Simulation summary

According to CHGNet 0.3.0 (machine-learned potential), MgO (space group Fm-3m) (+3% biaxial strain in the (111) plane, other dimensions held) has an energy relative to the unstrained cell of 17.10 meV/atom and a mean in-plane stress, positive in tension of 8.937 GPa.
According to PBEsol, tetragonal perovskite O3PbTi (+1.6% uniaxial strain along [110]) has a mean transverse strain of -0.981 %.
At the PBE+D3 level, ordered InGa0.5Al0.5S3 (space group R3) shows a formation energy of -0.80 eV/atom.
At the vdW-DF-cx level, TiSSe (space group P63mc) shows a volume of 20.5 Å³/atom.
At the MACE-MPA-0+D3(BJ) (machine-learned potential) level, tetragonal SiS2 (space group I-42d) shows a volume of 21.5 Å³/atom. Experiment gives SiS2 (I-42d) a volume of 21.34 Å³/atom (diffraction).
At the rev-vdW-DF2 level, STeW (space group Pm) (+1% biaxial strain in the (001) plane) shows an energy relative to the unstrained cell of 2.607 meV/atom and a mean in-plane stress, positive in tension of 1.958 GPa.
According to r2SCAN+SOC, zincblende CdTe (+1% uniaxial strain along [111], other dimensions held) has a calculated smallest direct gap of 0.854 eV. In experiments on unstrained CdTe (cubic, F-43m), the band gap is 1.44 eV (direct).
According to PBE+SOC, rocksalt CTa (space group Fm-3m) has a density of states within about 0.2 eV of the Fermi level of 0.325 states/eV per atom and a mean Fermi velocity of 9.298 10⁵ m/s.
At the r2SCAN level, Fe6GaSn (space group P-6m2) shows a density of states within about 0.2 eV of the Fermi level of 0.531 states/eV per atom, a spin polarisation near the Fermi level of -28.74 % and a largest spin moment on one atom of 2.591 μB.
At the PBE level, ordered PtNiSi0.5Ge1.5 (space group Pm) (+1.2% uniaxial strain along [010]) shows a density of states within about 0.2 eV of the Fermi level of 0.331 states/eV per atom, an energy relative to the unstrained cell of 0.734 meV/atom and a uniaxial stress, positive in tension of 1.240 GPa.
At the PBEsol level, Zn3S2Se (space group Imm2) (-1% biaxial strain in the (010) plane) shows a longest distance from Zn to its first shell of neighbours of 2.432 Å and a strain normal to the (010) plane of 0.794 %.
According to PBE+U, CoF6Hf (space group Cmme) has a lattice constant a of 7.552 Å, a lattice constant b of 10.15 Å and a lattice constant c of 4.935 Å.
According to LDA, a freestanding sheet of CdCl2 (+0.8% biaxial strain in its plane) has an ionization energy of 8.01 eV.
At the r2SCAN+D3(BJ) level, NbS4Te4W3 (space group Pm) shows a density of states within about 0.4 eV of the Fermi level of 0.322 states/eV per atom.
At the PBE+U level, Mn2O9S3 (space group P6_3/m) shows a formation energy of -1.77 eV/atom.
At the r2SCAN level, a freestanding sheet of Se4SnV (-1% uniaxial strain in its plane, at right angles to a shortest lattice vector) (remark: doubtful) shows a net magnetic moment of 0.17 μB/atom.
According to r2SCAN, rhombohedral LiNbO3 (space group R3c) (+1.2% biaxial strain in the (11-20) plane) has a calculated smallest direct gap of 3.864 eV. In the lab, unstrained LiNbO3 (R3c) shows a smallest direct gap of 3.9 eV (single crystal, 298 K, direct transition).
According to MACE-MPA-0+D3(BJ) (machine-learned potential), CO4Si (space group C2) has a volume of 10.8 Å³/atom.
At the PBEsol level, N2TaZr (space group P-6m2) shows a calculated band gap of 0.00 eV.
According to SevenNet-0 (machine-learned potential), La3O6Y (space group Pm) (-1.5% biaxial strain in the (001) plane, other dimensions held) has an energy relative to the unstrained cell of 5.206 meV/atom and a mean in-plane stress, positive in tension of -3.610 GPa.
According to EAM (force field), AlAu3 (space group Pm-3m) has a bulk modulus of 135 GPa.
At the PBEsol level, Mn2NbO6V (space group R3) (remark: not the ground state) shows a density of 5.385 g/cm³, a mean distance to the nearest neighbour of 1.988 Å, a lattice constant a of 5.214 Å, a lattice constant c of 13.74 Å and a mean distance from the V site to its 6 nearest neighbours of 1.991 Å.
At the PBE level, GaIn2P3 (space group I-4m2) (on the lattice of In2GaAs3) shows a lowest optical phonon at the zone centre (negative if imaginary) of 65.78 cm⁻¹.
At the SCAN level, ordered Sn0.5Ge0.5O (space group P4/nmm) (remark: doubtful: it includes the strain energy of another functional's geometry) shows a formation energy of -1.27 eV/atom.